Calculated properties

BaPbTi2O6 (Imm2) by PBE0 -> calculated Eg 4.49 eV
Ru3Co6Ag5 (P3m1) by DFT-PBE -> magnetic moment 0.62 μB per atom
Sb2SSeTe (R3m), ε_biax = +1.5% in the (0001) plane by revPBE+D3(BJ) -> average electron effective mass 0.23 m_e
TiVCN (R3m) by revTPSS -> ΔHf -1.14 eV per atom
Ga4N3P (P-43m) by DFT-r2SCAN -> density ρ 5.465 g/cm^3, ⟨dNN⟩ 2.034 angstrom, a-axis lattice constant 4.746 angstrom, average distance from the Ga site to its 4 nearest neighbors 2.059 angstrom
InB3P4 (P-43m), +1.6% uniaxial strain along [111] by CHGNet 0.3.0+D3(BJ) (machine-learned potential) -> mean atomic volume 14.0 A^3/atom
VReSe2S2, 2D sheet by DFT-PBE (remark: doubtful) -> electron affinity (EA) 4.28 eV
MoW3S8 (Imm2), ε_biax = -1% in the (010) plane by PBE+D3(BJ) (remark: doubtful) -> average electron effective mass 0.51 m_e
SnSSe (Cm), biaxially strained by +2.4% in the (100) plane, cell otherwise fixed by PBE+D3(BJ) -> strain energy per atom 8.581 meV/atom, ⟨σ∥⟩ (tension positive) 2.285 GPa
K3BaSe2I (P4/mmm) by rev-vdW-DF2 -> ΔHf -1.43 eV per atom
BaCuPbO4 (I4mm) by DFT-PBEsol -> mean atomic volume 13.7 A^3/atom
PbHgSeTe (R3m) by DFT (LDA) -> calculated Eg 0.54 eV
SiCO4 (C2), at 5 gigapascals by PBE0@PBE -> calculated Eg 7.69 eV
YInAl2N4 (R3m) by WC -> calculated Eg 1.17 eV
PtIrSi2 (Pmn21), biaxially strained by +2% in the (001) plane, cell otherwise fixed by DFT-PBEsol -> calculated Eg 0.00 eV
CuSnO2 (P4mm) by rev-vdW-DF2 (remark: doubtful) -> mean density of states in a window of roughly ±0.2 eV centred on EF 0.410 states/eV per atom
wurtzite MgTe (P63mc) by DFT-PBEsol -> reciprocal of the direction-averaged inverse hole effective mass 0.443 m_e
ZnInGaTe4 (C2) by PET-OMat-S (machine-learned potential) -> K0 27 GPa
Ag2MgC2O6 (R-3) by DFT-PBEsol -> static εr 9.6
HfTiS4 (P-3m1), ε_biax = +2% in the (0001) plane by PBE+D3(BJ) -> a-axis lattice constant 3.569 angstrom, lattice parameter c 11.18 angstrom, density ρ 4.775 g/cm^3, ⟨dNN⟩ 2.496 angstrom, minimum distance from S to its nearest neighbors 2.459 angstrom, largest S–ligand distance in the first coordination shell 2.534 angstrom
W4SSe6Te (Cm), ε_biax = -2.25% in the (100) plane by rev-vdW-DF2 (remark: doubtful) -> average electron effective mass 0.45 m_e
CoCuAl (Pmmm) by MACE-MPA-0 (machine-learned potential) -> ΔHf 0.24 eV per atom
CaPt5 (P6/mmm), ε_biax = -2% in the (11-20) plane by DFT-PBEsol -> a-axis lattice constant 5.263 angstrom, lattice parameter c 4.285 angstrom, density ρ 16.08 g/cm^3, ⟨dNN⟩ 2.689 angstrom, minimum distance from Pt to its nearest neighbors 2.625 angstrom, largest Pt–ligand distance in the first coordination shell 2.714 angstrom [measured: unstrained CaPt5 (P6/mmm): a = 5.322, c = 4.368 Å]
wurtzite AlAs, lattice fixed to that of GaAs by DFT-PBEsol (remark: doubtful) -> Poisson's ratio (Voigt–Reuss–Hill average) 0.275 [measured: unstrained AlAs (zincblende, F-43m): Poisson's ratio 0.3]